HSE06 hybrid DFT predicts that YCuTe2 (P63mc) has a computed energy gap of 1.17 eV. As measured, YCuTe2 (low-temperature trigonal, P-3m1) has a band gap of 0.6 eV (ceramic).

r2SCAN meta-GGA gives K4SnSb2F14 (P-1) an electronic contribution to the dielectric constant from r2SCAN of 2.24.

r2SCAN meta-GGA gives LuPb2 (Cmcm) (NM calculation) a volume per atom of 27.4 Å³ per atom. Experimentally, LuPb2 (I4/mmm) has a volume of 30.03 Å³/atom (diffraction).

DFT (PBE) predicts that BaNiS2 (P4/nmm) has a net magnetic moment μ of 0.00 μ_B/atom.

r2SCAN meta-GGA predicts that Mo7MnC4 (P1) has a net magnetic moment μ of 0.00 μ_B/atom.

r2SCAN+rVV10 predicts that BaAg2SnSe4 (I222) has a shear elastic modulus of 15 GPa and an E-modulus of 40 GPa.

HSE06 hybrid DFT predicts that tetragonal sodium thiophosphate has a computed energy gap of 3.38 eV. In the lab, it shows a band gap of 4.05 eV (powder, UV-vis diffuse reflectance).

r2SCAN+rVV10 predicts that CaIn2S4 (P-3m1) has a mass density of 3.70 g/cm3, an energy above the lowest-energy combination of other phases of 50 meV/atom and an E_coh of 4.04 eV per atom. Experiment gives CaIn2S4 (spinel, Fd-3m) a density of 4.1 g/cm³.

r2SCAN meta-GGA gives Na4MoO4(SO4) (F222) a volume per atom of 13.8 Å³ per atom.

r2SCAN meta-GGA predicts that VMnRhGa (I-4m2) has a bulk modulus B of 150 GPa.

vdW-DF3-opt2 predicts that NaSnN (P63mc) has an E_f of -0.19 eV per atom.

r2SCAN meta-GGA gives NaLaEuF6 (P3) (remark: the magnetic order is undecided) a net magnetic moment μ of 0.78 μ_B/atom.

r2SCAN meta-GGA predicts that La2Mn2Si2N (C2/m) has a mass density of 5.79 g/cm3, an energy above the lowest-energy combination of other phases of 32 meV/atom, an E_coh of 4.92 eV per atom and a N(E_F) of 0.28 per eV per atom.

vdW-DF3-opt2 predicts that HoAu7 (Fm-3m) (remark: 4f moments left out) has a net magnetic moment μ of 0.00 μ_B/atom.

r2SCAN+rVV10 gives SnTa2MoS6 (P6322) a mass density of 6.26 g/cm3, an energy above the lowest-energy combination of other phases of -8 meV/atom and an E_coh of 5.53 eV per atom.

r2SCAN meta-GGA predicts that the (101) surface of beta1-NiZn (P4/mmm) (no spin) has a WF of 4.85 eV.